Simulation summary

When IrCu3Al8 (C222) ((001) in-plane biaxial strain of +3%, no out-of-plane cell relaxation) is calculated with r2SCAN, the average DOS within approximately ±0.4 eV of the Fermi level is 0.385 states/eV per atom and the mean biaxial stress (tension positive) is 7.457 GPa.
When Na4HgSb2 (R-3m) is calculated with WC, the volume per atom is 33 Å³/atom.
When 1T-PtSe2 (P-3m1) ((0001) in-plane biaxial strain of -2.25%) is calculated with PBE+D3(BJ), the εzz (z normal to the (0001) plane) is 3.422 %.
When 10H-SiC (P3m1) (under an applied pressure of 10 GPa) is calculated with PBE, the volume per atom is 10 Å³/atom. Experiment gives SiC (P3m1) at ambient pressure a volume of 10.34 Å³/atom (diffraction).
We ran r2SCAN on Ga2NAs (P3m1) ((0001) in-plane biaxial strain of +1.2%) and found that its average DOS within approximately ±0.2 eV of the Fermi level is 0.119 states/eV per atom.
We ran LDA on Hf2ZrSe4Te2 (P3m1) and found that its theoretical energy gap is 0.0 eV.
When SnSiO4 (P321) is calculated with HSE06@PBE, the theoretical smallest direct gap is 4.138 eV.
We ran PBE on Mg2Cd4ZnS7 (R-3m) ((0001) in-plane biaxial strain of -2%) and found that its theoretical energy gap is 0.4 eV.
We ran revPBE on SnSi2Ge3 (P3m1) (remark: doubtful: so small a gap may close between the k-points) and found that its theoretical energy gap is 0.0 eV.
When HfZrTi2W8 (P3m1) ((0001) in-plane biaxial strain of +2.4%, no out-of-plane cell relaxation) is calculated with PET-MAD-S 1.6 (machine-learned potential), the elastic strain energy is 27.20 meV/atom and the mean biaxial stress (tension positive) is 9.786 GPa.
When AlGaN2 (R3m) is calculated with RPBE, the theoretical energy gap is 2.6 eV.
We ran r2SCAN on AgCu2Ge (F-43m) (under an applied pressure of 6 GPa) and found that its average DOS within approximately ±0.2 eV of the Fermi level is 0.216 states/eV per atom and its Fermi velocity averaged over the Fermi surface is 10.89 10⁵ m/s.
We ran r2SCAN on TiNb3Rh6Al2 (P-3m1) and found that its average DOS within approximately ±0.4 eV of the Fermi level is 0.764 states/eV per atom.
We ran PBE on GeZrTi2O8 (I-4m2) and found that its theoretical smallest direct gap is 1.700 eV.
We ran PBEsol on ZrTiO4 (I-4m2) (-0.5% uniaxial strain along [110]) and found that its theoretical smallest direct gap is 2.510 eV. When unstrained ZrTiO4 (alloy, Pbcn) is measured, the band gap is 3.65 eV (diffuse reflectance at room temperature).
When PbTiO3 (Pm-3m) (on the lattice of PbHfO3) is calculated with GW (G0W0 from PBE), the theoretical energy gap is 2.5 eV.